First-principles data

orthorhombic Cu2PtTi (Cmmm) by PET-OMat-S (machine-learned potential) => average volume per atom 14.0 Å^3/atom
cubic CdSe (F-43m), biaxial ε∥ = -1%, (110) plane by DFT-PBEsol => average volume per atom 27.8 Å^3/atom [expt.: unstrained CdSe (P63mc): volume = 28.05 Å³/atom (diffraction)]
trigonal Hg3S2Te4Zn3 (P3m1) by DFT-PBEsol => average volume per atom 28.1 Å^3/atom
orthorhombic HfIr2TiY (F222) by DFT-HSE06 => average volume per atom 20.4 Å^3/atom
trigonal AlBGaP3 (P3m1) by DFT-PBEsol => average volume per atom 17.3 Å^3/atom
tetragonal ordered Cs0.5Li0.5I (P4/nmm), +3% strain applied along the [001] axis by DFT-PBEsol => average volume per atom 40.8 Å^3/atom
trigonal Lu3N2 (P-3m1) by mBEEF => average volume per atom 16.4 Å^3/atom
rhombohedral Cu3Pt2 (R-3m), biaxial ε∥ = -1.2%, (0001) plane by DFT-r2SCAN => average volume per atom 13.1 Å^3/atom
orthorhombic Ag2Cu2LaLuZn6 (Imm2), biaxial ε∥ = -0.8%, (010) plane by SevenNet-l3i5 (machine-learned potential) => average volume per atom 17.7 Å^3/atom
hexagonal TeZn (P6422), +0.75% strain applied along the [0001] axis by DFT-r2SCAN => average volume per atom 26.0 Å^3/atom [expt.: unstrained TeZn (F-43m): volume = 28.08 Å³/atom (diffraction)]
rhombohedral Ga2MgO6Ti (R3) by DFT-HSE06 => average volume per atom 9.9 Å^3/atom
V3GaO8 (Cm), -1.2% uniaxial strain along [010] by DFT-HSE06 => average volume per atom 11.3 Å^3/atom